Calculated properties

| Crystal | Space group | System | Functional | V/N [Å3/atom] | lab value |
|---|---|---|---|---|---|
| trigonal Lu3N2 | P-3m1, trigonal | - | r2SCAN+SOC | 16.3 | - |
| tetragonal Rh2NbHf3 | P4/mmm, tetragonal | - | vdW-DF2 | 19.4 | - |
| ReNi2 | Cmcm | - | r2SCAN-L | 12.0 | - |
| orthorhombic ordered Ge0.2Si0.8 | Imma, orthorhombic | - | PET-OMAD-S (machine-learned potential) | 20.5 | - |
| cubic AuSr2Sb | Fm-3m, cubic | - | vdW-DF3-opt2 | 29.7 | - |
| Hf2ZrN2 | C2/m | - | vdW-DF2 | 14.9 | - |
| monoclinic Hg5Ir2 | C2/m, monoclinic | - | vdW-DF3-opt2 | 22.4 | - |
| SrCa2SiCl2 | Immm | - | r2SCAN+rVV10 | 27.5 | - |
| tetragonal ZnMo2Ti3 | P4/mmm, tetragonal | - | TPSS | 15.5 | - |
| monoclinic ZrSrSi2O7 | C2, monoclinic | (001) plane strained biaxially by +2% | DFT (PBEsol) | 13.1 | unstrained ZrSrSi2O7 (P21/c): volume = 13.28 Å³/atom (295 K, diffraction) |
| monoclinic Si2S3O | C2, monoclinic | - | hybrid DFT (HSE06) | 20.9 | - |
| Y2CuZnSb2O2 | P-4m2 | - | r2SCAN+rVV10 | 18.8 | - |
| B2 NiAl | Pm-3m | +2% uniaxial strain along [110] | EAM (force field) | 11.5 | unstrained NiAl (Pm-3m): volume = 11.96 Å³/atom (diffraction) |
| rhombohedral TiCaO3 | R-3, rhombohedral | - | PBEsol+U | 12.2 | TiCaO3 (Pnma): volume = 11.18 Å³/atom (298 K, diffraction) |
| tetragonal Al3GaP2Sb2 | P-4m2, tetragonal | under uniaxial strain of +1% in the [001] direction | rev-vdW-DF2 | 25.1 | - |
| rhombohedral ordered Ge0.75Si0.25 | R3m, rhombohedral | - | GFN1-xTB (tight binding) | 23.7 | - |